How well do first-principles methods describe alpha-Ge3N4?

Lattice constant c
- calculated, LDA: 5.908 Å
- calculated, GGA-PBE: 6.004 Å
- calculated, r²SCAN: 5.945 Å
- calculated, HSE: 5.935 Å
- calculated, GGA-PBEsol: 5.951 Å
- experiment: 5.941 Å (powder)